DFT results

## AlS [Pnnm]
HSE06 results
computed direct band gap: 2.824 eV
reciprocal of the direction-averaged inverse hole effective mass: 0.918 m₀

## Ti3Pt12Cu [P4/mmm], on the lattice of Mn3Pt12Cu
LDA results
density of states N(E) averaged over approximately EF ± 0.4 eV: 0.587 states/eV per atom

## PtZn2Si [P63/mmc]
LDA results
remark: doubtful: it includes the strain energy of another functional's geometry
ΔHf: -0.34 eV per atom

## K2Ti4O9 [C2/m]
SevenNet-l3i5 (machine-learned potential) results
average volume per atom: 13.8 Å^3/atom

## Sc2Pd3ZnSi4 [P-4m2]
r2SCAN results
elastic stiffness constant C33: 227.1 GPa
elastic stiffness constant C44: 55.25 GPa
Poisson's ratio νH in the Hill approximation: 0.327
isotropic aggregate VP: 5.853 km s⁻¹
aggregate shear-wave velocity VS: 2.970 km s⁻¹
θD from the mean sound velocity: 393.8 K

## HfSi [P63/mmc]
MS-PBEl results
average volume per atom: 23.8 Å^3/atom
measured: HfSi (Pnma): volume = 16.97 Å³/atom (diffraction)

## Cs3NbO4 [Imm2], +1.5% biaxial strain in the (001) plane
r2SCAN results
strain energy per atom: 1.289 meV/atom
mean in-plane stress (negative in compression): 0.632 GPa

## LiCuZnHfS4 [P222], +2% uniaxial strain along [010], other dimensions held
TPSS results
computed band gap: 1.36 eV

## Sn2ZrS4Te2 [P-3m1], at 2 GPa
OFR2 results
density of states N(E) averaged over approximately EF ± 0.2 eV: 0.266 states/eV per atom

## IrNi4CuAl4 [Cm], +3% biaxial strain in the (100) plane
PBEsol results
average volume per atom: 12.2 Å^3/atom

## K2ZrTaO6 [Fm-3m], +2.25% biaxial strain in the (001) plane, other dimensions held
SevenNet-l3i5 (machine-learned potential) results
strain energy per atom: 16.06 meV/atom
mean in-plane stress (negative in compression): 7.592 GPa

## Ti3MoAl2 [P-3m1], +1.5% uniaxial strain along [0001], other dimensions held
r2SCAN+rVV10 results
remark: doubtful: the average over energy may be far from the value at the Fermi level itself, and can even change the other way
density of states N(E) averaged over approximately EF ± 0.2 eV: 0.411 states/eV per atom